Simulation summary

Calculations on Ti7NiSi8 (Pm) with rSCAN (remark: doubtful: it includes the strain energy of another functional's geometry) yield a formation energy per atom of -0.67 eV/atom. With DFT (PBEsol), we obtain for tetragonal Au₄VO₄ (I4̄2m) (+2% uniaxial strain along [001]) a ⟨ε_⊥⟩ of -0.767 %. Calculations on Na3As-type Rb₃As (+2% biaxial strain in the (0001) plane, other dimensions held) with MACE-MPA-0 (machine-learned potential) yield an E(ε) − E(0) of 3.057 meV/atom and a ⟨σ_∥⟩ (tension positive) of 0.533 GPa. With DFT-LDA, we obtain for defect chalcopyrite HgGa2Se4 (I-4) (+1% biaxial strain in the (001) plane) a theoretical lowest direct bandgap of 0.806 eV. In experiments on unstrained HgGa2Se4 (thiogallate, I-4), the smallest direct gap is 1.95 eV (300 K, optical). With DFT (PBEsol), we obtain for trigonal MgSiN₂ (P3m1) (at 12 GPa) an atomic volume of 10.2 A^3/atom. With DFT (PBEsol), we obtain for SnCSi (Cm) (remark: doubtful: it includes the strain energy of another functional's geometry) a formation energy per atom of 0.42 eV/atom. Calculations on tetragonal HfNbC₂ (P4/mmm) with DFT (PBEsol) yield a formation energy per atom of -0.84 eV/atom. Calculations on tetragonal Mn₂AuAl (P4/mmm) with PET-OMat-S (machine-learned potential) yield an atomic volume of 15.0 A^3/atom. With SevenNet-l3i5 (machine-learned potential), we obtain for ZrTa4C5 (R-3m) (-2% biaxial strain in the (0001) plane) an atomic volume of 11.3 A^3/atom. With GW (G0W0@PBE), we obtain for cubic LaGaO₃ (Pm3̄m) a theoretical lowest direct bandgap of 4.499 eV. As measured, LaGaO3 (orthorhombic perovskite, Pnma) has a band gap of 4.4 eV. With MACE-MPA-0 (machine-learned potential), we obtain for monoclinic AlTaO₄ (C2/m) (P-1 order with 65% unlike pairs) a formation energy per atom of -3.05 eV/atom. Calculations on wurtzite AlN with revPBE yield a theoretical band gap of 4.02 eV. In the lab, it shows a band gap of 6.2 eV (wurtzite, 300 K, direct). With optB88-vdW, we obtain for tetragonal PtS (-1% biaxial strain in the (001) plane) (remark: without LO-TO splitting) an ω_max(Γ) of 460 cm^-1. Calculations on orthorhombic FeCoPtNi (Pmmm) (-0.8% biaxial strain in the (010) plane) with optB88-vdW yield an average DOS within approximately ±0.2 eV of the Fermi level of 0.739 states/eV per atom, a mean Fermi velocity ⟨v_F⟩ of 3.652 10⁵ m/s, an electron spin polarization in an energy window around E_F of -48.43 %, a maximum spin magnetic moment on a single atom of 2.926 μ_B, an E(ε) − E(0) of 1.381 meV/atom and a ⟨σ_∥⟩ (tension positive) of -2.442 GPa. With r2SCAN meta-GGA, we obtain for monoclinic Ir₂Pt₂GeSi₃ (Pm) (+1% biaxial strain in the (001) plane) an average DOS within approximately ±0.2 eV of the Fermi level of 0.138 states/eV per atom, an E(ε) − E(0) of 3.186 meV/atom and a ⟨σ_∥⟩ (tension positive) of 3.392 GPa. Calculations on orthorhombic NbW₂MoS₈ (Pmm2) with PBE+D3(BJ) yield a maximum first-shell bond length around molybdenum of 2.416 Å. With DFT (PBEsol), we obtain for orthorhombic AuIn₂Sn₂ (Aea2) (+4.5% biaxial strain in the (001) plane) an average DOS within approximately ±0.2 eV of the Fermi level of 0.382 states/eV per atom and a ⟨σ_∥⟩ (tension positive) of 1.234 GPa. Calculations on cubic SrTiO3 (Pm-3m) with SevenNet-0 (machine-learned potential) yield an arithmetic mean of the Voigt and Reuss shear moduli of 98.94 GPa, a VRH-averaged elastic modulus E of 247.8 GPa, a c11 of 302.2 GPa, a c12 of 99.18 GPa, a c44 of 97.28 GPa and a Poisson's ratio ν_H in the Hill approximation of 0.252. Experimentally, SrTiO3 (Pm-3m) has a shear modulus of 116.8 GPa, a Young's modulus of 285 GPa, a C11 of 318.1 GPa (single crystal, 293 K, ultrasonic), a C12 of 102 GPa (cubic perovskite, single crystal, 300 K, resonant ultrasound spectroscopy), a C44 of 123.6 GPa (cubic, single crystal) and a Poisson's ratio of 0.232 (bulk). Calculations on monoclinic SnPtS₄ (C2/m) with PBE+D3(BJ) yield an average of the 3 shortest interatomic distances from the S site of 2.485 Å. With PET-OMat-S (machine-learned potential), we obtain for NaAgO2 (C2/m) (+4.5% shear strain between [010] and [100]) an E(ε) − E(0) of 1.105 meV/atom and a τ of 0.587 GPa. With DFT (PBEsol), we obtain for InGaAsSb (P3m1) (+1.5% shear strain between [0001] and [1-100]) a mean nearest-neighbour distance of 2.551 Å, a shortest Sb nearest-neighbour distance of 2.638 Å and a maximum first-shell bond length around antimony of 2.826 Å. With PET-OMAD-S (machine-learned potential), we obtain for hexagonal Au₂AgSn (P6̄m2) (+2% biaxial strain in the (0001) plane) an E(ε) − E(0) of 5.617 meV/atom and a ⟨σ_∥⟩ (tension positive) of 2.163 GPa. Calculations on trigonal Na₂CoNiO₄ (P3̄m1) with DFT-LDA (remark: doubtful: it includes the strain energy of another functional's geometry) yield a formation energy per atom of -1.47 eV/atom. Calculations on TiMoAl6 (P4/mmm) with PET-MAD-S 1.6 (machine-learned potential) yield a formation energy per atom of -0.39 eV/atom.